Compound  Symmetry  Case  Method  Remark  Result  experiment
R8 germanium  -  (0001) plane strained biaxially by +2.4%  PBE  doubtful: the average over energy may be far from the value at the Fermi level itself, and can even change the other way  density of states N(E) averaged over approximately E_F ± 0.2 eV 0.150 states/eV per atom  -
AgIn  P4/mmm  (100) biaxial strain, ε_∥ = +1%, ε_⊥ = 0  PBE  without LO-TO splitting  highest-frequency Γ mode without LO–TO splitting 117 cm⁻¹  -
tin monocarbide  P6₃mc  -  LDA  -  electron band mass 0.08 m₀  -
ilmenite-type manganese metatitanate  -  +1% uniaxial strain parallel to [0001]  PBEsol  -  volume 10.6 Å³/atom  unstrained MnTiO3 (R-3): volume 10.89 Å³/atom (diffraction)
GeSi₁₁  P-4m2  (001) plane strained biaxially by +3.6%  GFN1-xTB (tight binding)  -  E_strained − E_unstrained 21.28 meV per atom; mean in-plane stress σ_∥ (positive = tensile) 4.057 GPa  -
LiCd  Fd-3m  on the lattice of LiAl  r2SCAN  without LO-TO splitting  highest-frequency Γ mode without LO–TO splitting 389 cm⁻¹  -
ZnHgI₄  P-4m2  -  PBE+D3(BJ)  -  ΔE_f -0.69 eV per atom  -
PtSiCSn  R3m  at 16 GPa  optB88-vdW  without LO-TO splitting  highest-frequency Γ mode without LO–TO splitting 834 cm⁻¹  -
palladium monosulfide  P6₃/mmc  -  MACE-MPA-0 (machine-learned potential)  -  total-energy difference E − E_P42/m 201.6 meV per atom  -
PtCu₅  R-3m  -  TPSS  -  density of states N(E) averaged over approximately E_F ± 0.2 eV 0.429 states/eV per atom  -
KCdCO₃F  P-6m2  -  r2SCAN  doubtful  directionally averaged hole effective mass (harmonic mean) 5.737 m₀  -
GeSnO₄  Cmmm  -  PET-OMAD-S (machine-learned potential)  -  volume 10.8 Å³/atom  -
SnGeSi2O8  Immm  -  mBJ  -  theoretical energy band gap 4.16 eV  -
In3GaO6  R32  +2.25% biaxial strain in the (10-10) plane, other dimensions held  PBEsol  -  mean nearest-neighbour (NN) spacing 2.079 Å; minimum distance from In to its nearest neighbors 2.127 Å; longest In bond length in the first coordination shell 2.346 Å  -
GeSiCSn  Pmm2  -  LDA  doubtful: it includes the strain energy of another functional's geometry  ΔE_f 0.44 eV per atom  -
Sc₂InGaO₆  P-3m1  -1.5% uniaxial strain parallel to [11-20]  PET-MAD-S 1.6 (machine-learned potential)  -  volume 12.1 Å³/atom  -
RuPdZnPb  P4mm  -0.8% biaxial strain in the (001) plane  PBEsol  -  strain along the (001) plane normal 0.914 %  -
CoNiGeSi  Pmn21  -  SevenNet-l3i5 (machine-learned potential)  -  lowest optical-branch frequency at the BZ center (negative for an imaginary mode) 126.6 cm⁻¹  -
MoS2  -  sheet, -0.5% uniaxial strain along a shortest lattice vector  LDA  -  theoretical energy band gap 1.90 eV  -
zincblende zinc(II) sulfide  F-43m  (111) plane strained biaxially by +1%  WC  -  lowest optical-branch frequency at the BZ center (negative for an imaginary mode) 274.8 cm⁻¹  -
TaNb₂Ru₉  P4/mmm  -1.6% uniaxial strain parallel to [110]  PBE  -  density of states N(E) averaged over approximately E_F ± 0.4 eV 1.113 states/eV per atom; E_strained − E_unstrained 4.514 meV per atom; uniaxial tensile stress (negative in compression) -6.187 GPa  -
AuPdSn₂  P-3m1  in the unit cell of AuInSn₂  PBE  -  density of states N(E) averaged over approximately E_F ± 0.2 eV 0.449 states/eV per atom; average v_F 8.172 10⁵ m/s  -
MgCdHg₃Se₅  Imm2  -  r2SCAN  -  volume 28.7 Å³/atom  -
V₆PtPd  P4/mmm  -  PBE  -  cell length a 4.159 Å; lattice parameter c 6.434 Å; density 9.061 g/cm^3; mean nearest-neighbour (NN) spacing 2.628 Å; minimum distance from Pd to its nearest neighbors 2.629 Å; longest Pd bond length in the first coordination shell 3.217 Å  -
BaAu₂O₄  I4₁/a  -  PBEsol  -  theoretical lowest direct bandgap 1.505 eV  -
Cu₄SbAs  P4mm  +2% uniaxial strain parallel to [100]  LDA  -  density of states N(E) averaged over approximately E_F ± 0.2 eV 0.320 states/eV per atom  -
WHfTe₄  P3m1  at a pressure of 2 GPa  rev-vdW-DF2  -  density of states N(E) averaged over approximately E_F ± 0.2 eV 0.354 states/eV per atom  -
D0c Pt₃Al  -  -  LDA  doubtful: it includes the strain energy of another functional's geometry  total-energy difference E − E_P4/mbm 2.20 meV per atom  -
KBaI₃  R-3  -  PBE  -  electron band mass 0.35 m₀  -
KScHg2F8  Cm  -  WC  -  ΔE_f -2.52 eV per atom  -
MgCdGe₂P₄  I-4  (001) plane strained biaxially by +2.4%  PBEsol  -  directionally averaged hole effective mass (harmonic mean) 0.230 m₀; E_strained − E_unstrained 6.340 meV per atom; mean in-plane stress σ_∥ (positive = tensile) 1.906 GPa  -
rocksalt barium monotelluride  Fm-3m  +3.6% uniaxial deformation along [001], cell otherwise fixed  HSE06  -  theoretical energy band gap 2.03 eV  -